DFT results

[r²SCAN] MoO3 (space group P212121): bulk modulus B_0 = 39 GPa
[r²SCAN] V3Ni4 (space group I4/mmm): bulk modulus B_0 = 225 GPa
[r²SCAN+rVV10] Ag7AlHg4Se8Sn3TcTe8 (space group P1): bulk modulus B_0 = 35 GPa
[r²SCAN] AlMgNaTe4Zn (space group Pc): bulk modulus B_0 = 35 GPa
[r²SCAN+rVV10] O32Ti13W2 (space group C2): bulk modulus B_0 = 193 GPa
[r²SCAN] Bi2Ni3Sn (space group P63/mmc): bulk modulus B_0 = 51 GPa
[r²SCAN+rVV10] In2GaAlN4 (space group R3m): bulk modulus B_0 = 167 GPa
[GGA-PBEsol] CsSc4Se6 (space group P2/m): bulk modulus B_0 = 36 GPa
[r²SCAN] OY (space group R-3m): bulk modulus B_0 = 113 GPa
[r²SCAN+rVV10] O12Pb4TiZr3 (space group Pm): bulk modulus B_0 = 132 GPa
[r²SCAN] AlTa2O6 (space group P42/mnm): bulk modulus B_0 = 259 GPa
[LDA] CsCu7Sn8 (space group P-3m1): bulk modulus B_0 = 67 GPa
[r²SCAN+rVV10] Na2ZnSiSe3S (space group P-4m2): bulk modulus B_0 = 35 GPa
[r²SCAN+rVV10] AgCdTe2Tl (space group Pnma): bulk modulus B_0 = 35 GPa
[r²SCAN+rVV10] In4Ga4(TeO6)3(AsO4)2 (space group R-3): bulk modulus B_0 = 126 GPa
[GGA-PBEsol] moganite (O2Si) (space group C2/c): bulk modulus B_0 = 18 GPa [lab value: O2Si (rutile type, P42/mnm): bulk modulus 313 GPa (single crystal, single-crystal XRD compression)]
[r²SCAN] TaGeSi (space group P4/nmm): bulk modulus B_0 = 170 GPa
[r²SCAN] KBe4P3 (space group R-3m): bulk modulus B_0 = 69 GPa
[r²SCAN+rVV10] B11Cs3H2Si (space group I4mm): bulk modulus B_0 = 54 GPa
[r²SCAN+rVV10] Ag3Au15Ba3Cs2 (space group R3m): bulk modulus B_0 = 40 GPa
[r²SCAN] Ca2SiSe4 (space group Pnma): bulk modulus B_0 = 38 GPa
[r²SCAN] O2Ti (space group Fmm2): bulk modulus B_0 = 198 GPa [lab value: O2Ti (rutile, P42/mnm): bulk modulus 206 GPa]
[r²SCAN+rVV10] Li2Mo6S3Se3 (space group P-3): bulk modulus B_0 = 37 GPa
[r²SCAN+rVV10] CsGa2In2Pt3 (space group P4mm): bulk modulus B_0 = 26 GPa